When SiO2 (P3121) is calculated with PET-OMAD-S (machine-learned potential), the V/N is 12.9 Å3/atom. In experiments on it, the volume is 12.56 Å³/atom (diffraction). We ran PBE on TaWC₂ (#123) and found that its DOS within ~0.2 eV of EF is 0.406 states/eV per atom and its average Fermi velocity is 8.293 10⁵ m/s. We ran PBE on Fe₃PdN (#221) and found that its DOS within ~0.2 eV of EF is 0.848 states/eV per atom, its spin polarization P close to the Fermi level is -57.79 % and its largest single-site spin moment (m_max) is 2.469 Bohr magnetons. We ran r2SCAN on K2Bi2Cr2O7 (C2/m) and found that its largest single-site spin moment (m_max) is 2.670 Bohr magnetons. When LaScAl2O6 (P4/mmm) is calculated with SevenNet-l3i5 (machine-learned potential), the arithmetic mean of the Voigt and Reuss shear moduli is 92.45 GPa, the E_Hill is 240.1 GPa, the second-order elastic constant C11 is 297.2 GPa, the second-order elastic constant C12 is 168.9 GPa, the second-order elastic constant C13 is 132.3 GPa and the second-order elastic constant C33 is 328.3 GPa. When rhombohedral BaTiO3 (R3m) (-0.8% biaxial strain in the (10-10) plane) is calculated with PBE, the conduction-band effective mass is 1.13 m_0. Experiment gives unstrained BaTiO3 (P4mm) an electron mass of 6.5 m_e. We ran PBE on a two-dimensional (2D) nanosheet of RuPd₄AlI₂ (biaxial in-plane strain ε = +1%) and found that its work function Φ is 4.80 eV. We ran PBEsol on LuY₂N₃ (#164) and found that its E_f is -1.94 eV/atom.